Computed values

Experimentally, ZnTe (F-43m) has a formation enthalpy of -117.6 kJ/mol. With SevenNet-0 (machine-learned potential), we obtain for hexagonal zinc telluride (No. 186) a ΔHf of -0.49 eV/atom.

Calculations on the (11-20) face of calcium cadmium arsenide (CaCd2As2) (No. 164) (8.9 Å thick layer) with PBE+D3 yield a conduction band minimum below the vacuum level of 3.87 eV.

With PBE+SOC, we obtain for a sheet of SnGeTeSe3 (remark: doubtful) a work function of 5.25 eV.

Calculations on the point defect Va(Si)^0 (site 8 of 9) in Si3C (No. 156) (calculated in a cell of 36 atoms) with DFT (LDA) yield a DOS near EF (about ±0.4 eV) of 0.169 states/eV per atom.

Calculations on the point defect Sn(In) in CuPt-ordered In0.5Ga0.5Sb (Sn doping level: 14.3%) with DFT (r2SCAN) yield a DOS near EF (about ±0.4 eV) of 0.123 states/eV per atom.

Calculations on Ru2CoAl3 intermetallic (No. 65) with DFT-PBEsol yield a V/N of 12.6 Å3/atom.

With optB86b-vdW, we obtain for the point defect Pb(Al) (site 1 of 3) in ordered Al1.5Ga0.5O3 (No. 8) (1 out of 9) (remark: doubtful: it includes the strain energy of another functional's geometry) a substitution energy E_sub of 7.08 eV.

With DFT (r2SCAN), we obtain for the point defect Sn(Ga) (site 5 of 6) in ordered GaP0.5As0.5 (No. 8) (Sn doping level: 5.56%) an a-axis lattice constant of 13.08 Å, a b-axis lattice constant of 3.951 Å, a cell parameter along the c axis of 11.18 Å, a mean distance between the dopant and its 4 nearest neighbours of 2.559 Å and a ΔV_atom/V_atom of 1.643 %.

Calculations on the (101) face of FeCu4Al5 intermetallic (No. 123) (5.7 Å thick layer) with DFT (LDA) (remark: doubtful) yield a theoretical energy band gap of 0.00 eV.

Calculations on the point defect Ga(Cd) (site 1 of 2) in ordered Cd0.4Zn0.6S (No. 8) (1 out of 6) with DFT-PBE (remark: doubtful) yield a mean distance between the dopant and its 4 nearest neighbours of 2.458 Å.

Calculations on the point defect Va(Nb)^0 in WNbS2Te2 (No. 187) (24-atom supercell, referenced to the pure elements) with r2SCAN+rVV10 (remark: doubtful: it includes the strain energy of another functional's geometry) yield a ΔEf of 1.67 eV.

Measurements on Pt2V (Immm) find a = 2.724, b = 8.302 Å (X-ray powder diffraction, on the paper's own axes). With DFT-PBE, we obtain for MoPt2-type Pt2V an a-axis lattice constant of 2.741 Å, a b-axis lattice constant of 3.822 Å, a cell parameter along the c axis of 8.416 Å, a D_calc of 16.61 g/cc, a nearest-neighbor distance averaged over all atoms of 2.704 Å and a closest atom–atom distance of 2.700 Å.

In the lab, Cr (Im-3m) shows a work function of 4.45 eV (mean of literature values, surface cleanliness less certain). Calculations on the (001) surface of Cr (Im-3m) (4.2 Å film) with DFT (r2SCAN) (remark: doubtful) yield a work function of 3.84 eV.

With DFT-PBEsol, we obtain for the point defect Va(Ge)^0 (site 2 of 3) in Si2CGe (No. 8) (calculated in a cell of 24 atoms) a DOS near EF (about ±0.4 eV) of 0.151 states/eV per atom.

Calculations on the (110) face of PtSn4 intermetallic (No. 68) (8.3 Å thick layer) with DFT (LDA) yield a surface energy σ of 0.78 J/m².

With DFT-PBEsol, we obtain for Pt12GaGeSn2 (No. 139) (remark: doubtful: it includes the strain energy of another functional's geometry) an excess enthalpy over a mechanical mixture of P4/mmm Pt6GaSn and P4/mmm Pt6GeSn of -6.157 meV/atom.

In experiments on the (110) surface of GaAs (F-43m), the electron affinity is 4.07 eV (single crystal, (110) face, photoelectric threshold minus gap). With DFT-PBEsol, we obtain for a zinc blende gallium arsenide(110) slab (No. 216) (22.4 Å thick layer) a conduction band minimum below the vacuum level of 4.40 eV.

With PBE+D3(BJ), we obtain for a sheet of tetradymite-type Sb2SeTe2 (R-3m) (1 layer) a VBM depth below vacuum of 4.86 eV.

Calculations on strontium copper antimonide (SrCu2Sb2) (No. 129) with PBEsol+D3(BJ) yield a DOS near EF (about ±0.2 eV) of 0.306 states/eV per atom.

With DFT-PBEsol, we obtain for the point defect Va(Si)^0 in ordered Ta0.75Nb0.25SiC2 (No. 119) (32-atom supercell, referenced to the pure elements) a ΔEf of 2.32 eV.

With DFT-PBE, we obtain for barium copper gallium phosphide (BaCuGaP2) (No. 119) a V/N of 20.7 Å3/atom.

With DFT-PBE, we obtain for ordered Zr0.75Ti0.25O2 (No. 121) a D_calc of 5.499 g/cc, a nearest-neighbor distance averaged over all atoms of 1.988 Å, an a-axis lattice constant of 5.070 Å, a cell parameter along the c axis of 10.56 Å, a mean interatomic distance between zirconium and its 4 nearest neighbouring atoms of 2.108 Å and a mean interatomic distance between titanium and its 4 nearest neighbouring atoms of 1.859 Å.

Calculations on a neutral As vacancy in Li3As (Fm-3m) (64-atom cell, Li-rich) with DFT (LDA) (remark: doubtful: it includes the strain energy of another functional's geometry) yield a ΔEf of 1.02 eV.

Calculations on the point defect H(i)^0 in fcc aluminum (27-atom supercell, referenced to the pure elements) with AM05 (remark: doubtful: it includes the strain energy of another functional's geometry) yield a ΔEf of 0.70 eV.